Simulation summary

Q: What does RPBE+SOC give for rock-salt HfN in Fm-3m?
A: The V/N is 11.9 Å^3/atom.
In experiments on HfN (Fm-3m), the volume is 11.53 Å³/atom (diffraction).

Q: What does PET-MAD-S 1.6 (machine-learned potential) give for HfMoN2 in P-6m2?
A: The V/N is 12.6 Å^3/atom.

Q: What does Tersoff (force field) give for GeSi2 in C2/m (under uniaxial strain of +3% in the [100] direction)?
A: The V/N is 21.2 Å^3/atom.

Q: What does PBE give for Ba2ZrPbO6 in P4/mmm?
A: The V/N is 15.8 Å^3/atom.